First-principles data

formula	symmetry	theory	remark	calculated bandgap [eV]	experiment
Fe17ZnMg6O31N	P1	r2SCAN meta-GGA	-	1.01	-
PbNaCs4NS3	P-1	HSE06 hybrid DFT	-	1.29	-
cubic In2Ge2O7	-	HSE06 hybrid DFT	-	3.09	In2Ge2O7 (C2/m): band gap = 4.43 eV
AlCdSiAs3	I-42d	HSE06 hybrid DFT	-	1.70	-
Co2Fe3Y	P6/mmm	r2SCAN+rVV10	-	0.00	-
SmRb3Sb2	Ibam	r2SCAN+rVV10	4f levels left out	1.26	-
Sn2Se7	P-31m	r2SCAN+rVV10	-	0.98	-
HfVF6	Fm-3m	HSE06 hybrid DFT	-	3.87	-
RhNi3MnMg3	R-3m	r2SCAN meta-GGA	-	0.00	-
CuSc2TeO6	Pnma	r2SCAN+rVV10	-	1.27	-
SnCdCu2Te3Se	Cm	HSE06 hybrid DFT	-	0.65	-
CrSb2O4	P42/mbc	HSE06 hybrid DFT	-	0.00	-
MgGeO3	P21/m	DD-RSH-CAM with spin-orbit coupling	-	6.99	MgGeO3 (Pbca): optical gap = 5.68 eV (polycrystal, 295 K, diffuse reflectance)
MoHf2MnN2	Pmma	r2SCAN meta-GGA	-	0.00	-
Bi2PdMn2	C2/m	r2SCAN+rVV10	-	0.00	-
SnNiY2Se6	P21/c	r2SCAN+rVV10	-	0.50	-
Rh3F4	Cmmm	r2SCAN meta-GGA	-	0.00	-
YSn2O3F	Imm2	HSE06 hybrid DFT	-	1.54	-
SmCs3Sb2	Ibam	HSE06 hybrid DFT	4f levels left out	1.43	-
Fe5Ga3	I4/mmm	r2SCAN meta-GGA	-	0.00	-
BiAlCdSe	P3m1	r2SCAN+D4	without spin-orbit coupling	0.14	-
Mg3VNiCu	F-43m	r2SCAN meta-GGA	-	0.00	-
V2Hf	I41/amd	r2SCAN meta-GGA	-	0.00	V2Hf (C15 Laves (MgCu2 type), Fd-3m): band gap = 0 eV (a metal, no gap)
Cr3AlFe5Ni3O15N	Cm	r2SCAN meta-GGA	-	0.92	-